Computed values

Within LDA, Al$_2$Te$_3$ [#166] is found to have a density of states within about 0.2 eV of the Fermi level of 0.288 states/eV per atom.
Within r2SCAN, AsGa$_5$N$_2$P$_2$ [#44] is found to have a mean electron mass of 0.11 m_e.
Within r2SCAN, BaTa2As2O11 [R-3m] (remark: doubtful) is found to have a hole mass (harmonic mean over directions) of 1.574 m_e.
Within PBEsol, Be$_3$Hg$_2$S$_5$ [#160] is found to have a lowest optical phonon at the zone centre (negative if imaginary) of 25.07 cm⁻¹.
Within PBEsol, BaSrHf2O6 [R3] (at 10 GPa) is found to have a lowest optical phonon at the zone centre (negative if imaginary) of 119.5 cm⁻¹, a mean electronic relative permittivity of 4.185, a long-wavelength refractive index (mean over directions) of 2.046 and a birefringence (extraordinary less ordinary index) of -0.081.
Ge$_3$Sn [#8] was studied in vdW-DF3-opt2, where its energy of formation equals 0.04 eV/atom.
La2CuSi3 [P-6m2] was studied in r2SCAN, where its volume equals 21.5 Å³/atom.
As$_2$GaIn$_3$Sb$_2$ [#12] was studied in PBEsol (remark: without LO-TO splitting), where its top optical phonon equals 159 cm-1.
AgCdNaS$_4$Si [#82] (cell parameters taken from AgCuCdSiS$_4$) was studied in PBEsol (remark: without LO-TO splitting), where its top optical phonon equals 546 cm-1.
CdF$_4$Rb$_2$ [#139] (-0.8% isotropic strain within the (001) plane) was studied in r2SCAN, where its energy relative to the unstrained cell equals 0.693 meV/atom and its mean in-plane stress, positive in tension equals -0.730 GPa.
Sn2PtS3Se3 [Cm] (+2% biaxial strain in the (001) plane, other dimensions held) was studied in r2SCAN+rVV10, where its mean distance to the nearest neighbour equals 2.541 Å, its shortest distance from Sn to its first shell of neighbours equals 2.596 Å and its longest distance from Sn to its first shell of neighbours equals 2.711 Å.
Within HSE06, At$_4$CsFr$_3$ [#229] is found to have an energy of formation of -1.75 eV/atom.
rocksalt NZr [#225] was studied in LDA, where its volume equals 11.6 Å³/atom. In experiments on it, the volume is 11.99 Å³/atom (diffraction).
AgPt$_2$Zn [#123] (at p = 6 GPa) was studied in SOGGA, where its volume equals 14.3 Å³/atom.
Within r2SCAN, In$_4$Pd$_7$Pt [#2] is found to have a volume of 16.5 Å³/atom.
Within HSE06, Co2TaSi2 [Fmmm] is found to have a volume of 12.3 Å³/atom.
Within SCAN, HfInIrMg [#216] is found to have a density of states within about 0.2 eV of the Fermi level of 0.383 states/eV per atom and a mean Fermi velocity of 4.038 10⁵ m/s.
As$_2$AuGe [#12] (+2% isotropic strain within the (100) plane) was studied in r2SCAN, where its lattice constant a equals 11.27 Å, its lattice constant b equals 3.736 Å, its lattice constant c equals 4.229 Å, its density equals 8.332 g/cm³, its mean distance to the nearest neighbour equals 2.567 Å and its shortest distance from Au to its first shell of neighbours equals 2.534 Å.
PdSi$_2$Ti$_2$ [#71] was studied in PBEsol, where its density of states within about 0.2 eV of the Fermi level equals 0.732 states/eV per atom, its shear modulus (Hill average) equals 93.11 GPa, its Young's modulus (Hill average) equals 235.5 GPa, its Poisson's ratio (Hill average) equals 0.265, its longitudinal speed of sound in a polycrystal equals 7.060 km/s and its transverse speed of sound in a polycrystal equals 3.993 km/s.
AlMo$_5$ [#65] was studied in EAM (force field), where its volume equals 16.0 Å³/atom.
AsMgPt [#216] was studied in HSE03+SOC, where its theoretical band gap equals 0.00 eV.
AgCsCu$_3$K$_3$ [#25] was studied in PET-OMAD-S (machine-learned potential), where its energy of formation equals 0.35 eV/atom.
O$_3$SrZr [#194] was studied in optB86b-vdW (remark: doubtful: it includes the strain energy of another functional's geometry), where its energy of formation equals -3.45 eV/atom. Experiment gives O3SrZr (Pnma) a formation enthalpy of -1767.3 kJ/mol (298 K).
Within mBEEF, CdHg4Te5 [I-4m2] (remark: doubtful: it includes the strain energy of another functional's geometry) is found to have an energy of formation of -0.31 eV/atom.